Simulation summary

We ran SevenNet-0 (machine-learned potential) on ReVS4 (space group P-6m2) (remark: doubtful: it includes the strain energy of another functional's geometry) and found that its formation energy is -0.60 eV per atom.
We ran r2SCAN+rVV10 on trigonal ZrMoSe3Te (space group P3m1, no. 156) (ε_biax = -0.8% in the (0001) plane) and found that its strain normal to the (0001) plane is 0.479 %.
We ran PET-OMAD-S (machine-learned potential) on tetragonal ZrAg2 (space group I4/mmm, no. 139) and found that its lowest optical phonon at the zone centre (negative if imaginary) is 141.8 cm⁻¹.
When dhcp aluminum is calculated with PBE+D3(BJ), the density of states within about 0.2 eV of the Fermi level is 0.395 states/eV per atom and the mean Fermi velocity is 13.08 10⁵ m/s.
We ran DFT-r2SCAN on rhombohedral Rb2CaNiF6 (space group R-3m, no. 166) and found that its net magnetic moment is 0.20 μB per atom.
We ran DFT-PBEsol on BaTiO2S (space group Pmm2) (-2.4% biaxial strain in the (010) plane, other dimensions held) and found that its mean distance to the nearest neighbour is 2.146 Å, its shortest distance from Ba to its first shell of neighbours is 2.947 Å and its longest distance from Ba to its first shell of neighbours is 3.061 Å.
We ran DFT-PBEsol on orthorhombic ZrNbSi4 (space group Amm2, no. 38) and found that its formation energy is -0.62 eV per atom.
When rock-salt ScSe (space group Fm-3m) (+0.8% uniaxial strain along [111]) is calculated with DFT-PBEsol, the density of states within about 0.2 eV of the Fermi level is 0.589 states/eV per atom, the mean Fermi velocity is 6.683 10⁵ m/s, the energy relative to the unstrained cell is 0.271 meV/atom and the uniaxial stress, positive in tension is 0.547 GPa.
We ran SevenNet-l3i5 (machine-learned potential) on cubic BaSrHfPbO6 (space group F-43m, no. 216) (remark: without LO-TO splitting) and found that its highest zone-center phonon frequency is 751 cm⁻¹.
We ran DFT-PBE on a 2D slab of GeSe (germanium monoselenide) and found that its hole mass (harmonic mean over directions) is 0.117 m_e.
As measured, PtFe3 (Pm-3m) has a saturation moment per atom of 2.24 μB (Cu3Au type, 0 K, ordered state). When L12 PtFe3 is calculated with LAK, the net magnetic moment is 2.35 μB per atom.
We ran rev-vdW-DF2 on orthorhombic CoGeH3 (space group Cmcm, no. 63) and found that its volume is 9.0 Å³ per atom.
Experimentally, InGaO3 (C2/m) has a band gap of 3.3 eV (β-Ga2O3 type, approximate). We ran HSE06@PBE on monoclinic InGaO3 (space group C2/m, no. 12) and found that its calculated smallest direct gap is 3.422 eV.
We ran DFT-r2SCAN on orthorhombic PbSnF4 (lead tetrafluorostannate) (space group C2221, no. 20) (ε_biax = -2% in the (010) plane) and found that its volume is 16.9 Å³ per atom.
When SnCSi2O8 (space group C2) (+1.5% biaxial strain in the (010) plane) is calculated with DFT-PBE, the energy relative to the unstrained cell is 1.015 meV/atom and the mean in-plane stress, positive in tension is 1.168 GPa.
When tetragonal Ba2ZrTiO6 (space group P4mm, no. 99) (ε_biax = +1.5% in the (001) plane) is calculated with DFT-PBEsol, the volume is 14.0 Å³ per atom.
We ran PET-OMat-S (machine-learned potential) on monoclinic Ti2Ni2GeSi3 (space group Pm, no. 6) and found that its formation energy is -0.41 eV per atom.
When orthorhombic Pb3Zr2TiO9 (space group Amm2, no. 38) (under an applied pressure of 4 GPa) is calculated with DFT-PBE, the longest distance from O to its first shell of neighbours is 2.145 Å and the change in volume is -3.279 %.
When MgGa2S2Se2 (space group C2) (+2.25% biaxial strain in the (001) plane) is calculated with SCAN, the calculated smallest direct gap is 2.650 eV.
When unstrained LiGaO2 (Pna21) is measured, the volume is 10.75 Å³/atom (diffraction). We ran PBE+D3 on tetragonal LiGaO2 (lithium gallium oxide) (space group P4/mmm, no. 123) (uniaxial [001] strain of +1.6%) (remark: doubtful) and found that its volume is 8.5 Å³ per atom.
We ran DFT-PBEsol on cubic Li2PdIn (space group F-43m, no. 216) (remark: without LO-TO splitting) and found that its highest zone-center phonon frequency is 382 cm⁻¹.
When CaSc2ZrO6 (space group P21/c) is calculated with DFT-PBEsol, the volume is 12.6 Å³ per atom.
We ran DFT-r2SCAN on RuNiSi4 (space group P4/mmm) and found that its density is 5.430 g/cm³, its mean distance to the nearest neighbour is 2.352 Å, its lattice constant a is 3.835 Å, its lattice constant c is 5.658 Å and its mean distance from the Ru site to its 8 nearest neighbours is 2.431 Å.
We ran DFT-PBEsol on LiInO2 (space group R-3m) (-1.5% uniaxial strain along [0001]) (remark: without LO-TO splitting) and found that its highest zone-center phonon frequency is 487 cm⁻¹.